Within PET-OMat-S (machine-learned potential), CsKBr2 in R-3m is found to have a formation energy from the elements of -1.88 eV/atom.
A 2D slab of β-indium(II) selenide (1 monolayer) was studied in PBE+D3(BJ), where its formation energy from the elements equals -0.42 eV/atom.
LaAc3 in Pm-3m was studied in GGA-PBEsol, where its formation energy from the elements equals 0.01 eV/atom.
Within GGA-PBE, HfTi4N5 in Immm is found to have a formation energy from the elements of -1.72 eV/atom.
MoTe2 in P21/m was studied in r²SCAN+D3(BJ), where its formation energy from the elements equals -0.29 eV/atom. Experiment gives it a formation enthalpy of -84 kJ/mol, or -0.2902 eV/atom (powder, 298.15 K, quoted from O'Hare and Hope).
SrSi$_6$ in Cmcm was studied in PET-MAD-S 1.6 (machine-learned potential), where its formation energy from the elements equals -0.07 eV/atom.
A sheet of Ga2TeS in R3m (1 layer) was studied in PET-OMat-S+D3(BJ) (machine-learned potential), where its formation energy from the elements equals -0.38 eV/atom.
Within GGA-PBE, NbCoNiSi$_2$ in I-4m2 (remark: doubtful: it includes the strain energy of another functional's geometry) is found to have a formation energy from the elements of -0.51 eV/atom.
Within GGA-PBEsol, TaNb2Co3Ge2Si in Amm2 is found to have a formation energy from the elements of -0.54 eV/atom.
Within PBE+D3(BJ), a sheet of 2H-TaS2 in P63/mmc (1 layer) is found to have a formation energy from the elements of -1.06 eV/atom.
Hf2SnPbSi4O16 in Imm2 was studied in GGA-PBE, where its formation energy from the elements equals -2.36 eV/atom.
PtNi$_3$Al$_4$ in P4/mmm was studied in GGA-PBE, where its formation energy from the elements equals -0.72 eV/atom.